argyrodite (Ag8GeS6) by vdW-DF2 (remark: it relaxed far from the starting structure) -> unit-cell edge length a 15.922 Å, unit-cell parameter b 7.924 Å, c-axis length 11.172 Å; vs measured: a = 15.149, b = 7.476, c = 10.589 Å (diffraction, on the paper's own axes)
K3Ta2AsSe11 in Cc by DFT-PBE -> unit-cell edge length a 15.245 Å, unit-cell parameter b 13.484 Å, c-axis length 10.089 Å, interaxial angle β 99.17 deg
bct In by rev-vdW-DF2 -> unit-cell edge length a 3.201 Å, c-axis length 5.231 Å; vs measured: a = 3.251, c = 4.947 Å (diffraction)
rock-salt LaS in Fm-3m, no. 225 by DFT-PBE -> unit-cell edge length a 5.882 Å; vs measured: a = 5.854 Å (cubic)
CrB-type ZrNi by BEEF-vdW -> unit-cell edge length a 3.303 Å, unit-cell parameter b 10.016 Å, c-axis length 4.102 Å; vs measured: a = 3.268, c = 4.101 Å (on the paper's own axes)
spinel ZnFe2O4 in Fd-3m, no. 227 by revPBE -> unit-cell edge length a 8.564 Å; vs measured: a = 8.442 Å (powder X-ray diffraction)
D022 TiAl3 by optB86b-vdW -> unit-cell edge length a 3.831 Å, c-axis length 8.595 Å; vs measured: a = 3.83, c = 8.57 Å (D022)
orthorhombic YFeO3 in Pnma by DFT-PBE -> unit-cell edge length a 5.652 Å, unit-cell parameter b 7.645 Å, c-axis length 5.287 Å; vs measured: a = 5.282, b = 5.595, c = 7.605 Å (orthorhombic perovskite, Pbnm setting, on the paper's own axes)
α-NiS in P63/mmc by vdW-DF3-opt2 -> unit-cell edge length a 3.432 Å, c-axis length 5.160 Å; vs measured: a = 3.43, c = 5.34 Å (NiAs type, high-temperature form)
orthorhombic ZnSb by DFT-PBE -> unit-cell edge length a 6.284 Å, unit-cell parameter b 7.815 Å, c-axis length 8.214 Å; vs measured: a = 6.205, b = 7.746, c = 8.103 Å (orthorhombic ZnSb, 300 K, powder XRD, on the paper's own axes)
chalcopyrite CuAlS2 in I-42d, no. 122 by r²SCAN+D3 -> unit-cell edge length a 5.267 Å, c-axis length 10.426 Å; vs measured: a = 5.323 Å
F1 Hg1 in I4/mmm, no. 139 by SCAN -> unit-cell edge length a 3.673 Å, c-axis length 10.909 Å; vs measured: a = 3.66, c = 10.9 Å (calomel type (D3_1))